Computed values

Task: estimate the hybrid DFT (HSE06) result for NbGaO4 (space group C2/m) (+3% isotropic strain within the (010) plane).
Answer: unit-cell parameter a 12.86 Å, b 3.693 Å, lattice constant c 6.803 Å, calculated density 4.895 g/cm³, average nearest-neighbor distance 1.879 Å and minimum distance from Ga to its nearest neighbors 1.929 Å
In experiments on NbGaO4 (C2/m), a = 12.66, b = 3.792, c = 6.615 Å (diffraction, on the paper's own axes).

Q: What does DFT (r2SCAN) give for Sc3AlN4 (space group Pm-3m) (at 15 GPa)?
A: The unit-cell parameter a is 4.333 Å, the calculated density is 4.446 g/cm³, the average nearest-neighbor distance is 2.167 Å, the minimum distance from Sc to its nearest neighbors is 2.167 Å, the longest center-to-vertex distance in the Sc coordination polyhedron is 2.167 Å and the relative volume variation is -5.862 %.

Task: estimate the rVV10 result for SnHfSe2Te2 (space group C2/m).
Answer: unit-cell parameter a 14.46 Å, b 3.930 Å, lattice constant c 7.309 Å, calculated density 6.558 g/cm³, average nearest-neighbor distance 2.840 Å and angle β between the conventional lattice vectors a and c 120.0 deg

Task: estimate the DFT (r2SCAN) result for MoNbVP3 (space group R3).
Answer: unit-cell parameter a 5.617 Å, lattice constant c 9.625 Å, calculated density 6.302 g/cm³, average nearest-neighbor distance 2.445 Å and average distance between Mo and its 6 nearest neighbours 2.468 Å

Task: estimate the r2SCAN+rVV10 result for Mo2WSe2Te4 (space group P3m1).
Answer: unit-cell parameter a 3.451 Å, lattice constant c 21.49 Å, calculated density 7.822 g/cm³, average nearest-neighbor distance 2.658 Å, minimum distance from Te to its nearest neighbors 2.704 Å and longest center-to-vertex distance in the Te coordination polyhedron 2.705 Å

Task: estimate the DFT (r2SCAN) result for gamma-Ge3N4 (space group Fd-3m) (at 5 GPa).
Answer: unit-cell parameter a 8.163 Å, calculated density 6.691 g/cm³, average nearest-neighbor distance 1.908 Å, minimum distance from Ge to its nearest neighbors 1.880 Å, longest center-to-vertex distance in the Ge coordination polyhedron 1.978 Å and relative volume variation -1.915 %
In the lab, Ge3N4 (γ, spinel, Fd-3m) at ambient pressure shows a = 8.213 Å and a density of 6.57 g/cm³.

Q: What does DFT (r2SCAN) give for BaHOI (space group P63mc) (at 1.5 GPa)?
A: The unit-cell parameter a is 4.460 Å, the lattice constant c is 11.76 Å, the calculated density is 4.613 g/cm³, the average nearest-neighbor distance is 1.943 Å and the average distance from the Ba site to its 3 nearest neighbors is 2.653 Å.

Q: What does DFT (r2SCAN) give for Ag3LiI4 (space group I-42m)?
A: The unit-cell parameter a is 6.535 Å, the lattice constant c is 13.05 Å, the calculated density is 4.993 g/cm³, the average nearest-neighbor distance is 2.800 Å, the minimum distance from I to its nearest neighbors is 2.770 Å and the longest center-to-vertex distance in the I coordination polyhedron is 2.851 Å.

Task: estimate the DFT (r2SCAN) result for In2GaN3 (space group P-3m1) (at 5 GPa).
Answer: unit-cell parameter a 3.170 Å, lattice constant c 7.798 Å, calculated density 8.353 g/cm³, average nearest-neighbor distance 2.222 Å, minimum distance from In to its nearest neighbors 2.280 Å and longest center-to-vertex distance in the In coordination polyhedron 2.296 Å

Q: What does DFT (PBEsol) give for In2O3 (space group C2/m)?
A: The unit-cell parameter a is 13.62 Å, the b is 3.312 Å, the lattice constant c is 8.317 Å, the calculated density is 7.527 g/cm³, the average nearest-neighbor distance is 2.136 Å and the angle β between the conventional lattice vectors a and c is 101.6 deg.
Measurements on In2O3 (cubic, Ia-3) find a density of 7.18 g/cm³ (298 K).

Task: estimate the r2SCAN+rVV10 result for SnTaS2Se2 (space group C2/m).
Answer: unit-cell parameter a 6.205 Å, b 3.581 Å, lattice constant c 12.17 Å, calculated density 6.407 g/cm³, average nearest-neighbor distance 2.580 Å and average distance between Ta and its 6 nearest neighbours 2.609 Å

Task: estimate the hybrid DFT (HSE06) result for RhAcH6 (space group R-3m).
Answer: unit-cell parameter a 4.788 Å, lattice constant c 12.09 Å, calculated density 6.976 g/cm³, average nearest-neighbor distance 1.766 Å, minimum distance from Rh to its nearest neighbors 1.640 Å and longest center-to-vertex distance in the Rh coordination polyhedron 1.640 Å

Task: estimate the r2SCAN+rVV10 result for Sn2TiS3Se3 (space group P3m1) (at 0.5 GPa).
Answer: unit-cell parameter a 3.660 Å, lattice constant c 17.89 Å, calculated density 4.948 g/cm³, average nearest-neighbor distance 2.570 Å, minimum distance from Sn to its nearest neighbors 2.573 Å and longest center-to-vertex distance in the Sn coordination polyhedron 2.664 Å

Q: What does DFT (r2SCAN) give for GaB4P4Sb (space group Imm2)?
A: The unit-cell parameter a is 3.410 Å, the b is 3.413 Å, the lattice constant c is 24.74 Å, the calculated density is 4.136 g/cm³ and the average nearest-neighbor distance is 2.062 Å.

Q: What does DFT (r2SCAN) give for PdLa2Si3 (space group Pmm2) (+2% isotropic strain within the (001) plane)?
A: The unit-cell parameter a is 4.296 Å, the b is 4.440 Å, the lattice constant c is 7.128 Å, the calculated density is 5.721 g/cm³, the average nearest-neighbor distance is 2.672 Å and the minimum distance from Pd to its nearest neighbors is 2.392 Å.

Task: estimate the DFT (r2SCAN) result for BaKAs (space group F-43m).
Answer: unit-cell parameter a 7.804 Å, calculated density 3.512 g/cm³, average nearest-neighbor distance 3.379 Å and average distance between As and its 8 nearest neighbours 3.379 Å